Compound	Space group	System	Theory	Remark	Result	measured
Cd<sub>6</sub>STe<sub>6</sub>Zn	Cm, No. 8	-	DFT (PBEsol)	-	mean atomic volume 31.7 A^3/atom	-
BaBi<sub>4</sub>Mg<sub>4</sub>Sr	P-3m1, No. 164	+1.2% uniaxial strain parallel to [1-100]	HSE06@PBE	-	calculated minimum direct band gap 0.948 eV	-
GeSi2N4	Imma	+1.6% biaxial strain in the (001) plane, other dimensions held	DFT (PBE)	without LO-TO splitting	highest phonon wavenumber at q = 0 (without LO–TO splitting) 841 cm^-1	-
HfNBr	Pmmn	at 6 GPa	optB88-vdW	-	mean atomic volume 19.0 A^3/atom	HfNBr (Pmmn) at ambient pressure: volume = 21.12 Å³/atom (diffraction)